r²SCAN gives Mg₂Sc₂Pd in I4/mmm an average volume per atom of 21.2 Å³ per atom.
r²SCAN gives ordered Cs₀.₅Rb₀.₅ZnP in P3̄m1 an average volume per atom of 27.2 Å³ per atom.
GGA-PBEsol gives Mg2Sc2Co in I4/mmm an average volume per atom of 19.6 Å³ per atom.
GGA-PBEsol gives Ge2Si in P2/m an average volume per atom of 21.9 Å³ per atom.
SevenNet-l3i5 (machine-learned potential) predicts that V₂CO in Cmcm has an average volume per atom of 9.9 Å³ per atom.
GGA-PBEsol gives Pb8Te7Se in Fmm2 an average volume per atom of 33.2 Å³ per atom.
DFT-LDA gives ZrNiBi in F4̄3m an average volume per atom of 19.4 Å³ per atom.
r²SCAN gives Sc₃AgIn₂ in P4/mmm an average volume per atom of 21.6 Å³ per atom.
r²SCAN predicts that SrCa5O6 in C2/m has an average volume per atom of 14.3 Å³ per atom.
HSE gives barytocalcite Ba₀.₅Ca₀.₅CO₃ an average volume per atom of 13.5 Å³ per atom. As measured, it has a volume of 13.32 Å³/atom (diffraction).
GGA-PBEsol predicts that Ti3V in Cmcm has an average volume per atom of 15.7 Å³ per atom.
SevenNet-l3i5 (machine-learned potential) predicts that MgNi₆In₅ in C2/m has an average volume per atom of 15.3 Å³ per atom.
MS-PBEl predicts that WRh₂Al in P4/mmm has an average volume per atom of 13.9 Å³ per atom.
GGA-PBEsol gives ZrTiSb2 in P21 an average volume per atom of 20.7 Å³ per atom.
rVV10 gives InSbSe in Pm an average volume per atom of 34.4 Å³ per atom.
GGA-PBEsol gives CaMg₂Bi₂ in Fmmm an average volume per atom of 29.0 Å³ per atom. In the lab, CaMg2Bi2 (P-3m1) shows a volume of 29.57 Å³/atom (173 K, diffraction).
HSE predicts that MgBeSn2As4 in I-4 has an average volume per atom of 24.7 Å³ per atom.
HSE06+D3 gives Zr2TiS6 in C2/m an average volume per atom of 22.0 Å³ per atom.
PET-MAD-S 1.6 (machine-learned potential) gives RbAuS₂ in P4/mbm an average volume per atom of 26.8 Å³ per atom.
SevenNet-l3i5 (machine-learned potential) gives Mg2AgGaSe2S2 in Fmm2 an average volume per atom of 24.4 Å³ per atom.
GGA-PBEsol gives ordered Sc₄SnSe₁.₅S₁.₅ in C2/m an average volume per atom of 19.9 Å³ per atom.
HSE06+D3 gives WSSe in Pnnm an average volume per atom of 19.1 Å³ per atom.
PBEsol+D3 predicts that Cs2MgSi in Cmcm has an average volume per atom of 39.3 Å³ per atom.
r²SCAN gives La₆PtZn₅ in Cmmm an average volume per atom of 26.1 Å³ per atom.